formula & symmetry & case & theory & remark & result & experiment \\
\hline
GeSiN$_2$O & Cm & -1.5% strain applied along the [100] axis & DFT-PBE & doubtful & reciprocal of the direction-averaged inverse hole effective mass 3.073 m₀ & - \\
Pb3GeO4 & Cm & - & rev-vdW-DF2 & - & density 8.749 g/cm³; ⟨d$_{NN}$⟩ 2.125 Å; lattice parameter a 5.061 Å; lattice constant b 4.921 Å; c-axis length 11.56 Å; conventional unit cell angle β 91.25 degrees & - \\
bixbyite manganese(III) oxide & Ia$\bar{3}$ & -0.75% strain applied along the [001] axis & PBE+U & - & maximum local spin moment 4.001 μ_B & unstrained Mn2O3 (Pbca): ordered moment 4.2 μB (for Mn, 2 K, neutron powder diffraction) \\
RhCo7 & C2/m & -2% uniaxial strain along [001] & DFT-PBEsol & - & electronic density of states near the Fermi level (within about 0.2 eV) 1.231 states/eV per atom; spin polarisation in the vicinity of the Fermi level -58.06 %; maximum local spin moment 1.724 μ_B; elastic strain energy 4.290 meV/atom; uniaxial normal stress (compression negative) -6.211 GPa & - \\